Calculated properties

## Zr-Mo-Au compound Zr2MoAu (space group Fm-3m), biaxially strained by +2% in the (001) plane
HSE06 hybrid DFT results
volume: 19.3 Å³ per atom

## BaMgTl3 (space group I-4m2)
HSE06 hybrid DFT results
volume: 31.6 Å³ per atom

## Ti-Ta-Al compound Ti2TaAl3 (space group P2/m)
r2SCAN meta-GGA results
volume: 16.2 Å³ per atom

## YH2S2Cl (space group P2_1/m)
DFT (PBEsol) results
volume: 17.9 Å³ per atom

## Li-Sr-Bi compound LiSrBi (space group P6_3/mmc)
SevenNet-l3i5+D3(BJ) (machine-learned potential) results
volume: 28.7 Å³ per atom

## Ba2Rh4Ga2AsP (space group Amm2)
PET-OMat-S (machine-learned potential) results
volume: 21.6 Å³ per atom

## zinc-blende GaN (space group F-43m), +1% biaxial strain in the (110) plane
PET-OMat-S (machine-learned potential) results
volume: 11.9 Å³ per atom
lab value: unstrained GaN (P63mc): volume 11.52 Å³/atom (diffraction)

## Pd-Au-Sn compound Pd2AuSn2 (space group P3m1)
r2SCAN meta-GGA results
volume: 19.5 Å³ per atom